1. rhombohedral Al$_{2}$Li$_{3}$ in R$\bar{3}$m, no. 166, zinc atom occupying an aluminum lattice site (ZnAl), 12.5% Zn doping: DFT-PBEsol a 4.421 Å, lattice constant c 13.92 Å, mean dopant–neighbour distance over the 14 closest atoms 2.886 Å, relative change in mean atomic volume -1.052 %
2. Ga4Al2N3As3 in P3m1, Zn substituting for Ga (site 3 of 4), 1 in 12: DFT-r2SCAN a 3.581 Å, lattice constant c 17.53 Å, mean dopant–neighbour distance over the 4 closest atoms 2.203 Å, relative change in mean atomic volume -0.901 %
3. w-boron nitride (11$\bar{2}$0) surface, film 8.9 angstroms in thickness: DFT-HSE06 calculated direct band gap 5.737 eV; vs measured: BN (hexagonal (layered), P63/mmc): smallest direct gap 6.42 eV (film, 300 K, photocurrent excitation spectroscopy)
4. hexagonal MoZrN$_{2}$ in P$\bar{6}$m2, no. 187, neutral molybdenum-on-zirconium antisite (MoZr), 36-atom simulation cell, with respect to the elemental phases: DFT-PBEsol formation energy E$_{f}$ 1.99 eV
5. monoclinic ordered Sn$_{0.5}$Si$_{0.5}$O$_{2}$ in P2$_{1}$, no. 4: HSE06@PBE calculated band gap E$_{g}$ 4.28 eV
6. AlPO4 in I-4, (100) surface, 5.1 Å film: DFT-PBEsol valence band maximum below the vacuum level 8.46 eV
7. tetragonal Mo$_{5}$As$_{4}$ (1 1 0) surface in I4/m, no. 87, film 20.5 angstroms in thickness: DFT-PBE density of states N(E) averaged over approximately E$_{F}$ ± 0.2 eV 0.554 states/eV per atom
8. trigonal carbon dioxide (CO$_{2}$) in P3$_{1}$21, no. 152, boron atom occupying a carbon lattice site (BC), site fraction 1/18: DFT-HSE06 calculated maximum bandgap in the neighbourhood of the Fermi energy 7.886 eV, calculated gap between the highest occupied and lowest unoccupied levels 0.408 eV, net spin magnetization integrated over the cell 1 μB, largest atomic spin magnetic moment 0.216 μB
9. MnBiSe2I in C2/m: DFT-PBEsol largest atomic spin magnetic moment 4.257 μB
10. monoclinic Ga$_{2}$Te$_{2}$S in Cc, no. 9: DFT (LDA) (remark: doubtful) m$_{h}$* (harmonic average over directions) 0.772 mₑ
11. monoclinic ordered GaP$_{0.8}$As$_{0.2}$ in Cm, no. 8, germanium atom occupying a gallium lattice site (GeGa) (site 2 of 5), site fraction 1/15: DFT-PBE calculated maximum bandgap in the neighbourhood of the Fermi energy 0.794 eV, calculated gap between the highest occupied and lowest unoccupied levels 0.000 eV; vs measured: undoped GaP0.8As0.2 (alloy, F-43m): band gap 2.2 eV (300 K)
12. trigonal bismuth telluroiodide (BiTeI) in P3m1, no. 156, free-standing 2D crystal, layer number N = 1: r²SCAN+D3(BJ) m$_{h}$* (harmonic average over directions) 0.760 mₑ